Benchmark for C2H9N11O8 (C2/c)

Volume. Calculations give 9.139 Å³/atom with rVV10, 9.335 Å³/atom with HSE06+D3(BJ), 8.944 Å³/atom with PET-OMAD-S+D3(BJ) (machine-learned potential), 8.975 Å³/atom with r2SCAN+D3(BJ) and 9.026 Å³/atom with vdW-DF3-opt2. In the lab it is 9.18 Å³/atom (100 K, diffraction).